DFT results

[GW (G₀W₀@LDA)] zincblende BP: theoretical band-gap energy = 2.03 eV [experiment: band gap = 2.0 eV (zinc blende)]
[LDA (VWN)] GaAgAu4La2 in R-3m: N(E) within ~0.2 eV of EF = 0.521 states/eV per atom
[vdW-DF2] PtSeTe in P3m1, at 2 GPa (remark: doubtful: it relaxed to a cell whose proportions differ from the given one's by over 8%; without LO-TO splitting): highest phonon wavenumber at q = 0 (without LO–TO splitting) = 179 cm-1
[HSE06@PBE] beta-Li2SO4, -1% uniaxial strain along [010]: theoretical lowest direct band-gap energy E_dir = 7.973 eV
[DFT-PBE] AlNiMnTa in F-43m: Fermi-level density of states = 0.810 states/eV per atom, Fermi velocity averaged over the Fermi surface = 2.909 10⁵ m/s, arithmetic mean of the Voigt and Reuss shear moduli = 68.60 GPa, Hill-averaged Young's modulus = 184.5 GPa, single-crystal elastic constant C11 = 243.0 GPa, single-crystal elastic constant C12 = 175.7 GPa
[DFT-PBE] WVN2 in R-3m (remark: doubtful): theoretical band-gap energy = 0.00 eV
[DFT-PBEsol] W2S3Se, nanosheet: average nearest-neighbour interatomic distance = 2.418 angstrom, vertical distance between the top and bottom atoms = 3.291 angstrom, cell length a = 3.177 angstrom, lattice parameter b = 5.498 angstrom, ⟨d⟩ from the W site to its 6 NNs = 2.431 angstrom
[PET-OMAD-S+D3(BJ) (machine-learned potential)] Bi6Te5Se in P3m1: lowest optical phonon frequency at Γ (imaginary shown as negative) = 24.34 cm-1
[DFT (r2SCAN)] ZrTe2, nanosheet (remark: without LO-TO splitting): highest phonon wavenumber at q = 0 (without LO–TO splitting) = 217 cm-1
[DFT-PBEsol] NiCO3 in R-3c: maximum local spin moment = 1.542 μ_B [experiment: ordered moment = 1.9 μB (for Ni, at 4.5 K, by neutron diffraction, on a powder)]
[DFT-PBE] Zn4Sn2SiGeO12 in R3, at 10 GPa: change in cell volume = -4.710 %
[DFT-PBE] Cd2SSe in P3m1, +2% uniaxial strain along [0001]: mean atomic volume = 28.1 Å^3/atom
[DFT-PBE] CeB6 in Pm-3m, -0.5% uniaxial strain along [111]: maximum local spin moment = 0.683 μ_B, strain energy Es = 0.165 meV per atom, stress along the uniaxial loading direction (positive for tension) = -0.968 GPa [experiment: unstrained CeB6 (CaB6 type, Pm-3m): ordered moment = 0.7 μB (for Ce, 1.3 K)]
[DFT-PBEsol] FeMnGe in P63/mmc, +6.75% shear strain between [1-100] and [0001]: N(E) within ~0.2 eV of EF = 0.790 states/eV per atom, spin polarization around the Fermi energy = 2.31 %, maximum local spin moment = 2.197 μ_B, strain energy Es = 6.510 meV per atom, shear stress component = 2.526 GPa
[PBE+D3(BJ)] InAlAsSb in P3m1 (remark: doubtful: the gap is so narrow that the bands may be crossed or inverted): theoretical lowest direct band-gap energy E_dir = 0.026 eV
[DFT (LDA)] Mg4SSeTe2 in Imm2 (remark: doubtful: it includes the strain energy of another functional's geometry): total energy with respect to the P4/mmm-ordered phase = -20.76 meV per atom